Calculated properties

crystal & space group & system & method & remark & result & expt. \\
\hline
orthorhombic N$_{2}$OTi$_{2}$ & Cmc2$_{1}$, #36 & - & AM05 & - & mean electron mass 0.93 electron masses & - \\
cubic Ag$_{3}$AuIn$_{8}$ & Pm-3m, #221 & - & DFT (PBEsol) & - & bulk modulus 59 GPa & - \\
hexagonal BaIn$_{5}$ & P6/mmm, #191 & - & DFT (PBEsol) & - & resistivity at 300 K 37 μΩ cm & - \\
orthorhombic AlLuO$_{8}$Ta$_{2}$ & Cmmm, #65 & same cell size and shape as ScAlTa$_{2}$O$_{8}$ & r2SCAN meta-GGA & - & computed band gap 2.9 eV & - \\
tetragonal Mg$_{2}$NiZn & P4/mmm, #123 & - & TPSS & - & energy of formation -0.1 eV per atom & - \\
CuSc2O & R3m & +3% biaxial strain in the (0001) plane, other dimensions held & DFT-LDA & - & density of states within about 0.2 eV of the Fermi level 0.787 states/eV per atom; mean Fermi velocity 2.307 10⁵ m/s; energy relative to the unstrained cell 20.86 meV/atom; mean in-plane stress, positive in tension 7.623 GPa & - \\
CuMnAs & P4/nmm & - & DFT (PBEsol) & not the ground state & lattice constant a 3.539 Å; lattice constant c 6.378 Å; density 8.042 g/cm³; mean distance to the nearest neighbour 2.415 Å; shortest distance from Cu to its first shell of neighbours 2.502 Å; longest distance from Cu to its first shell of neighbours 2.507 Å & CuMnAs (P4/nmm): a = 3.82, c = 6.318 Å (film, X-ray diffraction) \\
tetragonal CaNiSn & P4/nmm, #129 & same cell size and shape as CaNiGe & r2SCAN meta-GGA & - & mean distance to the nearest neighbour 2.652 Å; mean distance from the Sn site to its 4 nearest neighbours 2.494 Å & - \\